With PBE, we obtain for a freestanding sheet of SbVC2 (space group R3m) (2 ML) (remark: doubtful) an electron affinity of 5.41 eV. Calculations on Zn3STe2 (space group P3m1) with HSE06@PBE yield a theoretical widest gap near the Fermi level of 1.115 eV and a theoretical gap between filled and empty levels of 1.115 eV. With BLYP, we obtain for a (11-20) slab of Li2BiNbO6 (space group R-3) (7.9 Å thick layer) an electron affinity of 5.93 eV. Calculations on Sc2AlN3 (space group C2/c) with PET-OMat-S (machine-learned potential) yield a volume of 10.6 Å³ per atom. With r²SCAN, we obtain for LaB2O4Cl (space group P-1) a lattice constant a of 4.240 Å, a lattice constant b of 6.625 Å, a lattice constant c of 8.179 Å, a density of 3.988 g/cm³, a mean distance to the nearest neighbour of 1.670 Å and a mean distance from Cl to its nearest neighbour of 2.854 Å. In the lab, it shows a = 4.235, b = 6.622, c = 8.193 Å (diffraction, on the paper's own axes). Calculations on the (001) surface of CoAl2 (space group I4/mmm) (16.6 Å film) with PBEsol yield a work function of 3.05 eV. Calculations on a (11-20) slab of InAl2N3 (space group P3m1) (6.5 Å thick layer) with LDA (remark: doubtful: it includes the strain energy of another functional's geometry) yield a surface energy of 1.95 J/m². With r²SCAN, we obtain for Cu substituting for Ag (next to 12 Ag) in Ag3Al4 (space group I4/mmm) (1 in 15) a density of states within about 0.4 eV of the Fermi level of 0.286 states/eV per atom.